As measured, K1 Li1 Te1 (P4/nmm) has a volume of 30.12 Å³/atom (diffraction). K1 Li1 Te1 (space group P4/nmm) was studied in PET-OMAD-S (machine-learned potential), where its atomic volume equals 29 Å3/atom. TaMo (space group P4/nmm) (2 + 2 superlattice) was studied in EAM (force field), where its atomic volume equals 17 Å3/atom.